Simulation summary

r2SCAN gives ordered LiHg$_{0.2}$Cd$_{0.8}$ (space group P4/mmm) an absorption of a small sphere in water (400 to 700 nm) of 10 μm²/μm³ and an absorption of a small sphere in water (700 to 1350 nm) of 2.5 μm²/μm³.
r2SCAN+rVV10 gives C$_2$H$_5$F$_6$N$_2$Sb (space group P2$_1$/c) a volume of 10.6 Å³/atom. In experiments on it, the volume is 11.39 Å³/atom (143 K, diffraction).
r2SCAN predicts that BaAg2Zn (space group R3m) has an interband ε2 (0.5 eV) of 57, an interband ε2 (0.75 eV) of 43, an interband ε2 (1 eV) of 36, an interband ε2 (1.25 eV) of 17, an interband ε2 (1.5 eV) of 15 and an interband ε2 (2 eV) of 8.7.
r2SCAN+rVV10 gives BiSr$_2$BaNa$_3$Sb$_2$ (space group Amm2) a mean Bader charge (Na) of 0.77 e, a mean Bader charge (Ba) of 1.23 e, a mean Bader charge (Sr) of 1.38 e, a mean Bader charge (Bi) of -2.12 e and a mean Bader charge (Sb) of -2.09 e.
r2SCAN predicts that BiZnMg$_{14}$ (space group Amm2) has a unscreened plasma energy of free electrons of 4.73 eV, a least unscreened plasma energy over polarisations of 4.48 eV, a lowest plasmon of 11.34 eV, a plasmonic quality −ε1/ε2 at 633 nm of 2.0, a sunlight absorbed by an opaque piece of 14 % and a daylight through a 10 nm film of 19 %.
r2SCAN predicts that Zn$_5$Ir$_2$Ni (space group I4/mmm) has a unscreened plasma energy of free electrons of 4.42 eV, a least unscreened plasma energy over polarisations of 3.72 eV, a lowest plasmon of 14.85 eV, a plasmonic quality −ε1/ε2 at 633 nm of 0.45, a sunlight absorbed by an opaque piece of 36 % and a daylight through a 10 nm film of 29 %.
r2SCAN predicts that Ga$_6$RhCa (space group P4/mmm) has an interband ε2 (0.5 eV) of 62, an interband ε2 (0.75 eV) of 53, an interband ε2 (1 eV) of 34, an interband ε2 (1.25 eV) of 26, an interband ε2 (1.5 eV) of 19 and an interband ε2 (2 eV) of 21.
r2SCAN predicts that MoV$_2$B$_4$ (space group Immm) has a shear modulus of 234 GPa, a Young's modulus of 558 GPa, a Poisson ratio of 0.19, a density of 6.47 g/cm³, a hydrostatic bulk modulus of 304 GPa and a universal anisotropy index of 0.06.
r2SCAN gives Hf2AgC (space group Cmcm) a field gradient Vzz (Ag) of 8.37 ×10²¹ V/m², a field gradient's asymmetry (Ag) of 0.23, a field gradient Vzz (C) of 0.58 ×10²¹ V/m² and a field gradient's asymmetry (C) of 0.33.
r2SCAN with spin–orbit coupling gives Ag$_2$S (disilver sulfide) (space group Ama2) a valence spin splitting of 11 meV and a conduction spin splitting of 23 meV.
r2SCAN+U predicts that RuMnBi$_2$O$_8$ (space group Cmmm) has a sizes of spin moments (with spin-orbit coupling, Mn) of 3.57 μB and a sizes of spin moments (with spin-orbit coupling, Ru) of 1.10 μB.
r2SCAN predicts that BaAl$_2$H$_8$ (barium tetrahydroaluminate) (space group R$\bar{3}$m) has a distance to the next valence band of 0.61 eV.
r2SCAN+rVV10 gives N$_2$H$_8$TeBr$_6$ (space group Fm$\bar{3}$m) a mean electron effective mass of 0.37 m_e.
r2SCAN gives SnCaB$_2$S$_6$ (space group R$\bar{3}$) an electrons per atom (filled shells, Sn 5s) of 1.2, a band centre from the valence band top (filled shells, Sn 5s) of -7.90 eV, an electrons per atom (filled shells, Sn 5p) of 1.9, an electrons per atom (filled shells, B 2p) of 2.3, an electrons per atom (filled shells, S 3p) of 4.6 and a band centre from the valence band top (filled shells, S 3p) of -2.40 eV.
r2SCAN+rVV10 predicts that Li2BaBr4 (space group I-42d) has a formation energy of -2.03 eV/atom.
r2SCAN predicts that PtPd$_3$Sc (space group C2/m) has a formation energy of -0.69 eV/atom.
r2SCAN predicts that PbGe$_3$Br$_8$ (space group R$\bar{3}$m) has a r2SCAN gap without the coupling of 2.47 eV.
r2SCAN+U gives PdFeF$_6$ (space group R$\bar{3}$) an electron density of states mass of 3.2 m_e, an effective density of conduction states at 300 K of 1.4e+20 per cm³, a distance to the next conduction band of its spin of 1.68 eV, a distance to the conduction bottom of the other spin of 0.86 eV, a hole mass of 1.9 m_e and a hole density of states mass of 1.6 m_e.
r2SCAN predicts that Cu$_4$Y$_3$Ge$_2$Si$_2$ (space group Immm) has a quadrupole coupling size (Ge) of 36.4 MHz, a highest NQR line (Ge) of 5.66 MHz, a field gradient Vzz (Si) of 2.79 ×10²¹ V/m² and a field gradient's asymmetry (Si) of 0.73.
r2SCAN predicts that Ca2AgZn2P3 (space group P63/mmc) has a states at the Fermi level per eV per atom of its element (Ca 3d) of 0.017, a states at the Fermi level per eV per atom of its element (Ag 4d) of 0.025, a states at the Fermi level per eV per atom of its element (Zn 3d) of 0.00 and a states at the Fermi level per eV per atom of its element (P 3p) of 0.033.
r2SCAN+rVV10 shifted to the HSE06 gap gives NpBiRb$_2$Te$_4$ (space group P2/m) a refractive index at 589 nm (nearly perpendicular to the ab plane) of 2.90, a refractive index at 589 nm (at 7° from a) of 3.23 and a refractive index at 589 nm (along b) of 3.53.
r2SCAN gives Al$_2$Ag$_5$Ca (space group Immm) a volume of 19.6 Å³/atom.
r2SCAN predicts that Al$_2$InGe$_2$ (space group P$\bar{3}$m1) has a resistivity times mean free path along worst axis of 17.7 ×10⁻¹⁶ Ω m².
r2SCAN predicts that V$_2$U$_3$Li$_2$O$_{15}$ (space group I4$_1$/amd) has an electrons per atom (filled shells, O 2p) of 4.6 and a band centre from the valence band top (filled shells, O 2p) of -2.11 eV.